Calculations on In [C2/m] with GGA-PBE yield a density of electronic states g(E) within roughly 0.4 eV on either side of the Fermi level of 0.488 states/eV per atom.
Calculations on 3C-AlN with PET-MAD-S 1.6 (machine-learned potential) yield a G_Hill of 132.4 GPa, an E_Hill of 323.0 GPa, an elastic tensor component C11 of 292.3 GPa, an elastic tensor component C12 of 141.9 GPa, an elastic tensor component C44 of 193.4 GPa and a Poisson's ratio (Hill) of 0.220. Experimentally, AlN (P63mc) has a shear modulus of 130 GPa (polycrystal, ultrasonic), a Young's modulus of 345 GPa (298 K) and a Poisson's ratio of 0.24 (ceramic, 298 K, hot-pressed).
With SevenNet-0 (machine-learned potential), we obtain for AgGa2Hf [P4/mmm] (under biaxial strain of -1.5% in the (001) plane) a volume of 17.5 A^3/atom.
With GGA-PBEsol, we obtain for LuO8Ta2Y [C2] (remark: without LO-TO splitting) a highest phonon wavenumber at q = 0 (without LO–TO splitting) of 807 cm^-1.
With rSCAN, we obtain for GeSi5 [P3m1] (remark: doubtful: it includes the strain energy of another functional's geometry) a ΔH_f of 0.01 eV per atom.
With r²SCAN, we obtain for P2Se5 [Fdd2] a density ρ of 3.567 g/cc, a nearest-neighbor distance averaged over all atoms of 2.152 Å, a cell length a of 10.40 Å, a cell length b of 22.83 Å, a lattice constant c of 7.162 Å and a mean distance between the Se site and its first-shell neighbors of 2.251 Å.
With PBE+D3(BJ), we obtain for LiScBr4 [Cmmm] a density ρ of 3.866 g/cc, a nearest-neighbor distance averaged over all atoms of 2.630 Å, a cell length a of 8.703 Å, a cell length b of 9.416 Å, a lattice constant c of 3.895 Å and a ⟨d⟩ from the Sc site to its 6 NNs of 2.651 Å.
Calculations on hexagonal perovskite Cl3NiRb (under biaxial strain of -2.25% in the (0001) plane) with SevenNet-l3i5 (machine-learned potential) (remark: without LO-TO splitting) yield a highest phonon wavenumber at q = 0 (without LO–TO splitting) of 284 cm^-1.
With GGA-PBEsol, we obtain for HfO8TiW2 [Cmmm] (+0.5% uniaxial strain parallel to [001]) a theoretical bandgap energy of 0.00 eV.
Calculations on Al3As2GaP2 [Pm] with LDA yield a directionally averaged hole effective mass (harmonic mean) of 0.247 m_e.
With MS2, we obtain for AgBi2Cu2Ni3 [Pmm2] a density of electronic states g(E) within roughly 0.2 eV on either side of the Fermi level of 0.606 states/eV per atom.
With r²SCAN, we obtain for O5Ta2 [Pmmn] (uniaxial [010] strain of -2.25%, laterally clamped) an effective mass of electrons of 0.49 m_e.
With rev-vdW-DF2, we obtain for MnCl2 [C2/m] (-1% biaxial strain in the (001) plane) (remark: doubtful) an effective mass of electrons of 2.18 m_e.
With Tersoff (force field), we obtain for wurtzite SiGe [P63mc] (+2% biaxial strain in the (0001) plane) (remark: without LO-TO splitting) a highest phonon wavenumber at q = 0 (without LO–TO splitting) of 437 cm^-1. As measured, Si0.5Ge0.5 (diamond-type random alloy, Fd-3m) has a highest zone-centre phonon of 490 cm⁻¹ (film, 300 K, Raman scattering).
Calculations on CoMoSi [F-43m] with GGA-PBE yield a cell length a of 5.546 Å, a density ρ of 7.124 g/cc and a nearest-neighbor distance averaged over all atoms of 2.401 Å.
Calculations on HfO2 [P42/nmc] (under biaxial strain of +4.5% in the (001) plane) with PET-MAD-S 1.6 (machine-learned potential) yield a volume of 12.0 A^3/atom. Measurements on unstrained HfO2 (P21/c) find a volume of 11.53 Å³/atom (diffraction).
With GGA-PBE, we obtain for TiMnO4 [Pmn21] (remark: not the ground state) a magnetic moment of 0.50 μB per atom.
Calculations on WMoO4 [Cm] (at 3 GPa) with HSE06@PBE yield a theoretical bandgap energy of 1.59 eV.
With GGA-PBEsol, we obtain for zinc-blende GaN (under biaxial strain of -2.4% in the (001) plane) an ε(0) of 10.2. Experiment gives unstrained GaN (zincblende, F-43m) a static permittivity of 9.4 (300 K).
Calculations on ZrTiO4 [Cmmm] (+0.75% shear strain between [100] and [001]) with r²SCAN yield a theoretical minimum direct band gap of 2.606 eV. As measured, unstrained ZrTiO4 (alloy, Pbcn) has a band gap of 3.65 eV (diffuse reflectance at room temperature).
With GGA-PBEsol, we obtain for Al2AsSb [P-4m2] a volume of 26.0 A^3/atom.
With HSEsol, we obtain for YAlN2 [Pm] a theoretical minimum direct band gap of 2.017 eV.
With r²SCAN, we obtain for Al2AsIn2Sb3 [Imm2] (P = 1 GPa) a cell length a of 5.696 Å, a cell length b of 5.795 Å, a lattice constant c of 11.90 Å, a density ρ of 6.121 g/cc, a nearest-neighbor distance averaged over all atoms of 2.740 Å and a shortest bond length from Sb to its first coordination sphere of 2.753 Å.
With GGA-PBEsol, we obtain for Lu2AlGaO6 [Cm] an effective mass of electrons of 0.36 m_e.
Calculations on ClNaSiSr2 [P4mm] with GGA-PBEsol yield a ΔH_f of -0.73 eV per atom.
Calculations on Hf2Zr2NbN5 [R3m] with SevenNet-0 (machine-learned potential) yield an elastic tensor component C44 of 123.1 GPa, a Poisson's ratio (Hill) of 0.354, an isotropic aggregate V_P of 6.355 km s⁻¹, a transverse acoustic velocity v_T in polycrystalline form of 3.018 km s⁻¹ and a Θ_D (elastic) of 443.7 K.
With r²SCAN+D3(BJ), we obtain for In2Ga2Se3Te [P3m1] a cell length a of 3.967 Å, a lattice constant c of 16.76 Å, a density ρ of 5.335 g/cc, a nearest-neighbor distance averaged over all atoms of 2.598 Å, a shortest bond length from Se to its first coordination sphere of 2.530 Å and a longest center-to-vertex distance in the Se coordination polyhedron of 2.631 Å.
Calculations on CdMgTe3Zn [P3m1] (under biaxial strain of +0.5% in the (0001) plane) with HSE06@PBE yield a theoretical minimum direct band gap of 1.669 eV.
With GGA-PBEsol, we obtain for HfN2Zr [P4/mmm] (constrained to the ZrTiN2 lattice) a density of electronic states g(E) within roughly 0.2 eV on either side of the Fermi level of 0.273 states/eV per atom and an avg. Fermi velocity v_F of 11.19 10⁵ m/s.
With GGA-PBEsol, we obtain for Ni2SeO [P4/mmm] (at 2.5 GPa) (remark: doubtful) a highest spin moment of any atom of 0.000 μB.
With GGA-PBE, we obtain for CoInNi [P63/mmc] a density of electronic states g(E) within roughly 0.2 eV on either side of the Fermi level of 1.265 states/eV per atom, a spin polarisation near the Fermi level of -47.80 % and a highest spin moment of any atom of 0.789 μB.
With GGA-PBEsol, we obtain for HfO4Zr [P21/c] a ΔH_f of -3.52 eV per atom.